{"compound": "Si2GeSn", "space_group": "Pmm2", "system": "neutral Sn interstitial, 32-atom cell, from the pure elements", "method": "PET-MAD-S 1.6 (machine-learned potential)", "energy of formation [eV]": 3.67}
{"compound": "Ga2MgO4", "space_group": "I41/amd", "system": "Li-on-Mg substitution, 1 in 4", "method": "PBE", "calculated max. energy gap near EF [eV]": 3.293, "calculated E_LUMO − E_HOMO [eV]": 0.000}
{"compound": "ZrTi3N4", "space_group": "P4/mmm", "system": "(110) surface, 10.8 Å film", "method": "PBEsol", "work function [eV]": 2.71}
{"compound": "ordered Si0.25Ge0.75O2", "space_group": "Immm", "method": "LDA", "mean interatomic distance between germanium and its 6 nearest neighbouring atoms [Å]": 1.874}
{"compound": "HfSrSe6", "system": "sheet", "method": "r2SCAN", "remark": "doubtful", "work function [eV]": 4.95}
{"compound": "ZnMgSiO4", "space_group": "I212121", "system": "In-on-Zn substitution, 1 in 4", "method": "PBEsol", "calculated max. energy gap near EF [eV]": 2.473, "calculated E_LUMO − E_HOMO [eV]": 0.000}
{"compound": "NbTiO4", "space_group": "I-4m2", "method": "BLYP", "DOS near EF (about ±0.2 eV) [states/eV per atom]": 0.623, "spin polarization near the Fermi level [%]": 67.68, "largest on-site spin moment [μ_B]": 0.447}
{"compound": "Sn4SiGe3", "space_group": "P3m1", "system": "under +3% of biaxial strain in the (0001) plane (on the ordered crystal's own axes)", "method": "PBEsol", "cell length a [Å]": 4.414, "c-axis length [Å]": 13.95}
{"compound": "ordered AlP0.5Sb0.5", "space_group": "R3m", "system": "(11-20) surface plane, 8.3 Å film", "method": "PBE", "mean nearest-neighbour distance [Å]": 2.441, "geometric slab thickness excluding atomic radii [Å]": 7.330, "shortest interatomic distance d_min [Å]": 2.347}
{"compound": "GaSe", "space_group": "P-6m2", "system": "sheet, 2 layers", "experiment": "GaSe (monolayer, P-6m2): band gap 3.5 eV (monolayer, film, scanning tunnelling spectroscopy)", "method": "HSE06@PBE", "calculated band gap [eV]": 2.20}
{"compound": "V2MgO6", "space_group": "C2/m", "experiment": "a = 9.279, b = 3.502, c = 6.731 Å (powder, X-ray diffraction, on the paper's own axes)", "method": "LDA", "cell length a [Å]": 9.139, "cell length b [Å]": 3.449, "c-axis length [Å]": 6.548, "ρ_calc [g cm⁻³]": 3.916, "mean nearest-neighbour distance [Å]": 1.737, "lattice parameter β (conventional cell) [°]": 114.1}
{"compound": "ordered Ge0.8Si0.2", "space_group": "C2/m", "system": "(100) surface plane, 17.1 Å film, hydrogen-capped", "experiment": "Ge0.8Si0.2 (hexagonal (lonsdaleite, 2H) random alloy, P63/mmc): band gap 0.57 eV (nanostructure, 4 K, photoluminescence)", "method": "HSEsol", "remark": "doubtful: the cell's symmetry or starting geometry may have kept it from a lower structure", "calculated minimum direct energy gap [eV]": 1.470}